First-principles data

Crystal, Symmetry, System, Functional, Remark, Result, experimental value
ordered W₀.₅Mo₀.₅S₂, "Pm, no. 6", +0.5% biaxial strain in the (001) plane, DFT (LDA), -, m_h* (harmonic average over directions) 0.627 m_e, -
TiSiO4, Pmma, -, DFT (PBE), -, lattice parameter a 5.482 Å; lattice parameter b 5.675 Å; lattice constant c 8.016 Å; D_calc 1.864 g/cm3; average nearest-neighbour interatomic distance 1.687 Å; shortest bond length from Si to its first coordination sphere 1.631 Å, -
CuGaSSe, "Pmm2, no. 25", -2% biaxial strain in the (001) plane, PET-OMAD-S+D3(BJ) (machine-learned potential), -, average volume per atom 18.9 Å³/atom, -
Y₃Si₆N₁₁, "P4bm, no. 100", "+2% uniaxial strain along [001], other dimensions held", GFN1-xTB (tight binding), -, calculated E_gap 0.52 eV, -
K2SnO3, Pnma, +1.5% biaxial strain in the (100) plane, MACE-MPA-0 (machine-learned potential), -, E_strain 2.277 meV/atom; mean biaxial stress (tension positive) 1.267 GPa, -
HfTaSi₈C₁₀, "Cm, no. 8", -, PET-OMat-S (machine-learned potential), without LO-TO splitting, top zone-centre optical mode 828 cm-1, -
TiN, -, +0.5% uniaxial strain along [001], DFT (LDA), -, lowest ω_opt(Γ) (< 0 if imaginary) 536.0 cm-1, -
Sb₂Se₂Te, "R-3m, no. 166", -, PBE+D3(BJ), -, average volume per atom 27.9 Å³/atom, Sb2Se2Te (R3m): volume 28.79 Å³/atom (diffraction)